compound  space group  system  observed  theory  volume [Å³ per atom]
Na2BaBe2F8  R-3m  -  -  r²SCAN  12.1
brownmillerite-type Sr2In2O5  -  under uniaxial strain of -1.5% in the [010] direction  unstrained Sr2In2O5 (Ima2): volume = 15.46 Å³/atom (diffraction)  GGA-PBEsol  15.3
Ag4Mg5Tl  P4/mmm  ε_biax = +1.5% in the (001) plane  -  r²SCAN  19.5
Heusler Ni2VAl  -  -  -  r²SCAN  11.9
LiVPtHg  F-43m  -  -  TM  15.0
hexagonal perovskite barium nickelate  -  ε_biax = +1% in the (11-20) plane  unstrained BaNiO3 (P63/mmc): volume = 13.20 Å³/atom (diffraction)  GGA-PBEsol  13.1
YFeB  P4/nmm  -  -  GGA-PBEsol  15.6
CaYLi2Sn2  P-3m1  -  -  HSE  24.4
YCo2NiGa4  R-3m  under uniaxial strain of -1% in the [0001] direction  -  r²SCAN  14.8
Si (silicon)  C2/m  ε_biax = +1.2% in the (010) plane  unstrained Si (Fd-3m): volume = 20.02 Å³/atom (298 K, diffraction)  r²SCAN  21.3
Ca2Au4AgSn3  P-4m2  -  -  r²SCAN  23.5
σ-Ta2Al  P42/mnm  -  -  GGA-PBEsol  16.7
Pb3HgSnS5  R3m  -  -  AM05  24.7
Ni2AlIn  Pmma  -  -  GGA-PBEsol  15.3
GaNbO4 (gallium niobate)  Pnc2  -  GaNbO4 (C2): volume = 12.59 Å³/atom (diffraction)  GGA-PBEsol  10.6
HfScIr2  P4/mmm  -  -  r²SCAN  17.1